Calculated properties

| formula | space group | system | method | V/N [A^3/atom] | observed |
|---|---|---|---|---|---|
| Hf4PtSe5Te5 | P3m1 | - | r2SCAN+rVV10 | 27.3 | - |
| NaNbS2 | P-6m2 | -1% biaxial strain in the (0001) plane | r2SCAN+D3(BJ) | 17.3 | unstrained NaNbS2 (P63/mmc): volume 17.81 Å³/atom (diffraction) |